With PET-MAD-S 1.6 (machine-learned potential), we obtain for AgAuSe in P6₃/mmc (remark: doubtful: it relaxed to a cell whose proportions differ from the given one's by over 8%) an average volume per atom of 20.9 Å^3/atom. With PET-OMAD-S (machine-learned potential), we obtain for ordered HfSi₀.₇₅Ge₀.₂₅ in P2/m a K_0 of 128 GPa. With DFT-PBEsol, we obtain for ZnN₂ in I4/mmm an average volume per atom of 16.7 Å^3/atom. Calculations on Ba₁₀InAl₁₀Bi in Pmm2 ((001) in-plane biaxial strain of +1.6%) with DFT-r2SCAN yield a longest Bi–X distance (X = first-shell neighbor) of 3.765 Å and a strain along the (001) plane normal of -0.758 %. Calculations on La₂Mn₃AuSi₄ in P4̄m2 with PET-OMat-S (machine-learned potential) yield an average volume per atom of 17.8 Å^3/atom. Calculations on hexagonal tungsten silicide in P6₂22 ((0001) in-plane biaxial strain of -2.4%) with DFT-HSE06 yield a calculated energy band gap of 0.66 eV. As measured, WSi2 (hexagonal, P6222) has a band gap of 0.4 eV (film, thermal gap from intrinsic region above 800 K, metastable phase, sheet resistivity vs temperature). Calculations on Li₂MgZrO₄ in I4̄m2 (uniaxial strain ε = +1.6% along [001]) with rigid-ion Morse (force field) (remark: without LO-TO splitting) yield a maximum zone-center phonon frequency (no LO-TO splitting) of 835 1/cm. Calculations on W₃Mo₃B₂P₂ in Amm2 ((001) in-plane biaxial strain of -1%) with DFT (LDA) yield a DOS near E_F (about ±0.2 eV) of 0.534 states/eV per atom, an E_strain of 3.606 meV per atom and an average in-plane stress (tensile positive) of -4.592 GPa. With HSE06@PBE, we obtain for AgTaO3 in Pm-3m a calculated energy band gap of 3.36 eV. With SevenNet-l3i5 (machine-learned potential), we obtain for SrCaTi₂O₆ in Cmmm ((001) in-plane biaxial strain of -2%) an average volume per atom of 11.6 Å^3/atom. Calculations on ZrMoSi in P6̄2m with MACE-MPA-0 (machine-learned potential) (remark: without LO-TO splitting) yield a maximum zone-center phonon frequency (no LO-TO splitting) of 420 1/cm. Calculations on a 2D sheet of vanadia (+1.2% uniaxial strain along the shortest lattice vector) with DFT-PBE yield a CBM depth below vacuum of 6.74 eV. Calculations on SnCSi₆ in R3m ((0001) in-plane biaxial strain of +1%) with DFT-PBE (remark: doubtful) yield a DOS near E_F (about ±0.2 eV) of 0.085 states/eV per atom. Calculations on Ti2TaVSi4 in Pmm2 (+0.5% biaxial strain in the (001) plane) with DFT-PBE yield a unit cell dimension a of 2.940 Å, a b-axis lattice constant of 8.263 Å, a lattice parameter c of 4.900 Å, a theoretical density of 6.136 g/cm^3, an average nearest-neighbor distance of 2.627 Å and a shortest Ti nearest-neighbour distance of 2.632 Å. With DFT-PBE, we obtain for W₃Ag in P2/m ((010) in-plane biaxial strain of +1%) an average volume per atom of 16.6 Å^3/atom. With DFT-HSE06, we obtain for PbSnTi2O6 in P4/mmm a calculated energy band gap of 2.23 eV. Calculations on Mn₂Ni₄TlGa in R3̄m with DFT-PBEsol yield a theoretical density of 10.13 g/cm^3, an average nearest-neighbor distance of 2.441 Å, a unit cell dimension a of 4.122 Å, a lattice parameter c of 20.68 Å and an average of the 14 shortest interatomic distances from the Tl site of 2.772 Å. With AM05, we obtain for boron subphosphide in R3̄m (under 6 GPa pressure) (remark: without LO-TO splitting) a maximum zone-center phonon frequency (no LO-TO splitting) of 1096 1/cm. Calculations on NaGe₃P₃ in Pmc2₁ ((001) in-plane biaxial strain of -1%) with HSE03 yield a calculated minimum direct energy gap of 1.980 eV. With PET-OMat-S (machine-learned potential), we obtain for galena (lead sulphide) in Fm3̄m (uniaxial strain ε = +1.2% along [001]) an average volume per atom of 27.3 Å^3/atom. In the lab, unstrained PbS (Fm-3m) shows a volume of 25.98 Å³/atom (200 K, diffraction). With PBE+D3(BJ), we obtain for molybdic oxide in Ama2 a lowest q = 0 optical phonon frequency ν_opt (minus sign if imaginary) of 74.26 1/cm and a mean electronic dielectric constant ε_∞ of 4.245. Experiment gives MoO3 (Pnma) an electronic permittivity of 5.31. Calculations on MgCu₅O₆ in Cm with DFT-PBE yield a theoretical density of 5.148 g/cm^3, an average nearest-neighbor distance of 1.955 Å, a unit cell dimension a of 11.94 Å, a b-axis lattice constant of 3.231 Å, a lattice parameter c of 7.662 Å and a conventional unit cell angle β of 107.1 deg. With SevenNet-0 (machine-learned potential), we obtain for ZrZn₂Ge in P4/mmm a K_0 of 113 GPa. Calculations on AuGaSeTe in P4/mmm with MACE-MPA-0 (machine-learned potential) (remark: without LO-TO splitting) yield a maximum zone-center phonon frequency (no LO-TO splitting) of 122 1/cm.